ZnIn2SnSb4 (I-42m, No. 121) by r²SCAN+rVV10 → compression modulus 48 GPa
NiMoN2 (P63/mmc, No. 194) by r²SCAN → compression modulus 285 GPa
rutile HfO2 (P42/mnm, No. 136) by r²SCAN → compression modulus 227 GPa [experiment: HfO2 (PbCl2 type, Pnma): bulk modulus = 340 GPa]
Nb4Mn6ZnAl (P-3m1, No. 164) by r²SCAN → compression modulus 113 GPa
MgRu6Si5 (Immm, No. 71) by r²SCAN → compression modulus 256 GPa
SrMn2Co2Al2Ge2 (I4mm) by r²SCAN → compression modulus 75 GPa
NaMoO2 (I41/amd, No. 141) by r²SCAN+U → compression modulus 132 GPa
Fe13Pt3 (Amm2, No. 38) by r²SCAN → compression modulus 192 GPa
FeRhGa2 (Fm-3m, No. 225) by PBEsol → compression modulus 210 GPa
Co6RhPt (Pmma, No. 51) by r²SCAN → compression modulus 229 GPa
SrF2 (P-62m, No. 189) by r²SCAN → compression modulus 83 GPa [experiment: SrF2 (cubic, Fm-3m): bulk modulus = 70 GPa (polycrystal, 293 K)]
Ca2SnI3 (P-3m1) by r²SCAN+rVV10 → compression modulus 17 GPa
TiVAs2 (P21/m, No. 11) by PBEsol → compression modulus 131 GPa
ScZr4Ti3Fe16 (P-43m, No. 215) by r²SCAN → compression modulus 138 GPa
Li2RuTaO6 (Pc, No. 7) by r²SCAN → compression modulus 143 GPa
CrVO4-type AlPO4 by r²SCAN → compression modulus 89 GPa [experiment: bulk modulus = 118 GPa]